{"compound": "GeSi", "space_group": "P2₁", "method": "HSE06", "magnetic moment per atom [μ_B/atom]": 0.00}
{"compound": "cubic YOF", "space_group": "F-43m", "system": "(331) surface", "method": "r²SCAN", "surface formation energy [J m-2]": 1.06}
{"compound": "KVO₃", "space_group": "Pma2", "experiment": "KVO3 (Pbcm): band gap = 3.1 eV (powder, 295 K, diffuse reflectance)", "method": "HSE06", "computed E_g^dir [eV]": 4.71}
{"compound": "PdZn(511)", "space_group": "Cmmm", "method": "r²SCAN", "surface formation energy [J m-2]": 1.35}